DFT results

Q: What does PBEsol give for trigonal Ti₆O (#162) (uniaxial strain ε = +2.4% along [0001])?
A: The average volume per atom is 15 Å3/atom.
When unstrained Ti6O (P-31m) is measured, the volume is 15.43 Å³/atom (diffraction).

Task: estimate the RPA@r2SCAN result for Ir2In3 (P-3m1).
Answer: enthalpy of formation -0.2 eV per atom